DFT results

PtAu2Sn3 [R-3c, no. 167] by r2SCAN meta-GGA -> atomic volume 22 Å³ per atom
K2Cd2Si2O7 [P-31m] by r2SCAN meta-GGA -> atomic volume 13 Å³ per atom
Tl2In3Br5 [C2/m, no. 12] by r²SCAN+rVV10 -> atomic volume 35 Å³ per atom
CuSc5S8 [F-43m] by r2SCAN meta-GGA -> atomic volume 21 Å³ per atom
CsBiCuBr6 [P1] by r²SCAN+rVV10 -> atomic volume 33 Å³ per atom
Y2MgZn2 [P4/mbm, no. 127] by r2SCAN meta-GGA -> atomic volume 23 Å³ per atom
BaBeNpS4 [P21/m, no. 11] by r2SCAN meta-GGA -> atomic volume 23 Å³ per atom
CsTlCl2 [R-3m] by r²SCAN+rVV10 -> atomic volume 36 Å³ per atom
La2Au3Zn2 [Cmcm, no. 63] by r2SCAN meta-GGA -> atomic volume 23 Å³ per atom
ScHfZr2N4 [P2/m, no. 10] by r2SCAN meta-GGA -> atomic volume 12 Å³ per atom
Ca2ScNbO6 [C2/m] by r2SCAN meta-GGA -> atomic volume 12 Å³ per atom
Y8RuCu2 [C2/m, no. 12] by r2SCAN meta-GGA -> atomic volume 26 Å³ per atom
Ca3BiSb [Pmmn, no. 59] by r²SCAN+rVV10 -> atomic volume 33 Å³ per atom
CsAgP2O6 [P21/c] by r2SCAN meta-GGA -> atomic volume 16 Å³ per atom
Tl2Cu2MnTe4 [C2/m, no. 12] by r²SCAN+rVV10 -> atomic volume 26 Å³ per atom
CeEuCoH6 [F-43m, no. 216] by r2SCAN meta-GGA -> atomic volume 11 Å³ per atom
K3ScPu2S6 [C2/m] by r²SCAN+rVV10 -> atomic volume 25 Å³ per atom
Rb2Mg2BiAs [P4mm, no. 99] by r²SCAN+rVV10 -> atomic volume 32 Å³ per atom
InIr2Te3 [P-3m1, no. 164] by r²SCAN+rVV10 -> atomic volume 24 Å³ per atom
Rh2AuIn [P4/mmm, no. 123] by r2SCAN meta-GGA -> atomic volume 16 Å³ per atom
PuTcB2 [Pnma, no. 62] by r2SCAN meta-GGA -> atomic volume 13 Å³ per atom
Na2HAt [P4/nmm, no. 129] by r2SCAN meta-GGA -> atomic volume 25 Å³ per atom
Zr4Rh3Ir [I4/mmm, no. 139] by r2SCAN meta-GGA -> atomic volume 18 Å³ per atom
CsLaTe2 [P63/mmc, no. 194] by r²SCAN+rVV10 -> atomic volume 43 Å³ per atom
Yb3SbBr3 [Pm-3m, no. 221] by r²SCAN+rVV10 -> atomic volume 31 Å³ per atom
NaGe2BO6 [C2/c, no. 15] by r2SCAN meta-GGA -> atomic volume 12 Å³ per atom
Y2ZrAu6 [C2/m] by r2SCAN meta-GGA -> atomic volume 20 Å³ per atom
NaMnZr2F11 [C2/m, no. 12] by r²SCAN+U -> atomic volume 15 Å³ per atom; vs measured: volume = 14.37 Å³/atom (293 K, diffraction)
Sc7Sn3N2 [Cmmm, no. 65] by r2SCAN meta-GGA -> atomic volume 19 Å³ per atom
ZrMo2Fe9 [R-3m, no. 166] by r2SCAN meta-GGA -> atomic volume 13 Å³ per atom
YSc2Fe [P21/m, no. 11] by r2SCAN meta-GGA -> atomic volume 23 Å³ per atom
Sr8Ca2Ag [Immm, no. 71] by r2SCAN meta-GGA -> atomic volume 49 Å³ per atom